Task: estimate the PBE result for Fe2Ni (space group P-3m1) (-1% biaxial strain in the (0001) plane).
Answer: mean atomic volume 11.3 Å3/atom

Q: What does rev-vdW-DF2 give for Ge2BiSb3Te8 (space group Pm) (-2% biaxial strain in the (001) plane)?
A: The longest Ge–neighbour distance in the first coordination sphere is 2.848 angstrom and the strain perpendicular to the (001) plane is 2.332 %.

Task: estimate the PBEsol result for G-phase Zr6Co7Al16 (+1% uniaxial strain along [001]).
Answer: mean atomic volume 14.7 Å3/atom

Q: What does PBE give for Li2TbFe9 (space group R-3m)?
A: The a-axis lattice constant is 4.898 angstrom and the cell parameter along the c axis is 23.49 angstrom.

Q: What does PBEsol give for CaTi2S4 (space group Imma)?
A: The mean atomic volume is 20.7 Å3/atom.

Q: What does PBE give for MoCoZn2 (space group P4/mmm) (+4.5% shear strain between [001] and [110])?
A: The density of states within about 0.2 eV of the Fermi energy is 1.094 states/eV per atom, the mean magnitude of the group velocity on the Fermi surface is 2.579 10⁵ m/s, the spin polarization near EF is -57.13 %, the maximum atom-resolved spin moment is 1.595 μ_B, the E_strain is 8.014 meV per atom and the stress in shear is 4.215 GPa.

Task: estimate the PBEsol result for ZrWMo4N6 (space group P3m1) (-3% uniaxial strain along [1-100]).
Answer: computed band-gap energy 0.00 eV

Q: What does r²SCAN give for YSc3Al2N6 (space group C2) (+1% biaxial strain in the (001) plane)?
A: The mean atomic volume is 11.2 Å3/atom.

Task: estimate the PBEsol result for YNi2Si2 (space group I4/mmm) (-1% uniaxial strain along [001]).
Answer: a-axis lattice constant 3.940 angstrom, cell parameter along the c axis 9.348 angstrom, crystallographic density Dx 6.008 g/cm³, average nearest-neighbor distance 2.427 angstrom, shortest center-to-vertex distance in the Y coordination polyhedron 3.032 angstrom and longest Y–neighbour distance in the first coordination sphere 3.056 angstrom
In experiments on unstrained YNi2Si2 (I4/mmm), a = 3.959, c = 9.55 Å (diffraction).

Q: What does rev-vdW-DF2 give for WSn3S7Se (space group P3m1)?
A: The crystallographic density Dx is 5.251 g/cm³, the average nearest-neighbor distance is 2.559 angstrom, the a-axis lattice constant is 3.601 angstrom, the cell parameter along the c axis is 23.75 angstrom and the mean distance d_avg of the 6 nearest atoms from the W site is 2.490 angstrom.

Q: What does HSE06 give for CdZnS2 (space group P3m1) (-2.4% biaxial strain in the (0001) plane)?
A: The computed min. direct gap is 2.380 eV.

Q: What does PBEsol give for Mn2NiGaN (space group P4/mmm) (+3.6% shear strain between [001] and [100])?
A: The magnetization M is 0.66 Bohr magnetons per atom.